How well do first-principles methods describe ReC2O2I2 (R-3)?

Volume: calculated: r²SCAN+rVV10 23.74 Å³/atom | experiment: 24.28 Å³/atom (diffraction)